r2SCANh predicts that ordered Cs0.5K0.5CdAs (No. 164) has a theoretical E_g of 0.65 eV. PBEsol gives calcium pyrovanadate (No. 12) a conduction-band effective mass of 1.92 m_e. PET-OMAD-S (machine-learned potential) gives SrGe4Se2S3 (No. 71) a lowest optical phonon frequency at Γ (imaginary shown as negative) of -116.2 cm-1. PBEsol predicts that Li2RaGeSe4 (No. 121) (-0.8% biaxial strain in the (001) plane) has a theoretical E_g of 1.30 eV. HSE06 predicts that ordered In0.5Al0.5P (No. 156) (at 2 GPa) has a theoretical E_g of 2.18 eV. Experiment gives In0.5Al0.5P (alloy, F-43m) a smallest direct gap of 2.69 eV (film, 5 K). MS1 predicts that Pt2Si (I4/mmm) (+1.2% biaxial strain in the (100) plane) has a DOS near E_F (about ±0.2 eV) of 0.242 states/eV per atom, a mean carrier speed at the Fermi energy of 10.69 10⁵ m/s, a strain energy of 3.813 meV atom⁻¹ and a mean biaxial stress (tension positive) of 3.142 GPa. LDA gives Y6BiO12 (No. 148) (-2.4% uniaxial strain along [0001]) a DOS near E_F (about ±0.4 eV) of 0.575 states/eV per atom. r2SCAN predicts that InAl2N3 (No. 164) (+3% uniaxial strain along [1-100], other dimensions held) has a strain energy of 12.02 meV atom⁻¹ and a uniaxial tensile stress (negative in compression) of 13.11 GPa. PBEsol predicts that TiRuNiAl (No. 216) (on the lattice of HfRuNiAl) has an average nearest-neighbor distance of 2.654 angstrom and a mean distance d_avg of the 8 nearest atoms from the Ti site of 2.654 angstrom. SevenNet-0 (machine-learned potential) gives ScKF4 (No. 123) a polycrystalline shear modulus in the Voigt-Reuss-Hill approximation of 35.03 GPa, a modulus of elasticity (Hill average) of 90.16 GPa, a C11 of 144.3 GPa, a C12 of 62.52 GPa, a C13 of 28.24 GPa and a C33 of 118.6 GPa. r2SCAN predicts that Ga3Al3As2Sb4 (No. 156) has a lowest optical phonon frequency at Γ (imaginary shown as negative) of 33.03 cm-1. r2SCAN+D3(BJ) predicts that PdNb2S4TeSe (Cm) has an atomic volume of 21.0 Å^3/atom. PET-OMat-S (machine-learned potential) predicts that Ta4Pd5Au (No. 65) has a K_0 of 180 GPa. PET-OMat-S (machine-learned potential) gives ErMnIr4 (No. 216) (remark: not the ground state; without LO-TO splitting) a top zone-centre optical mode of 246 cm-1. PBEsol predicts that ZrNb2Al2 (No. 127) has an enthalpy of formation of -0.30 eV atom⁻¹. r2SCAN+SOC predicts that B3Al2As4Sb (R3m) has an atomic volume of 18.2 Å^3/atom.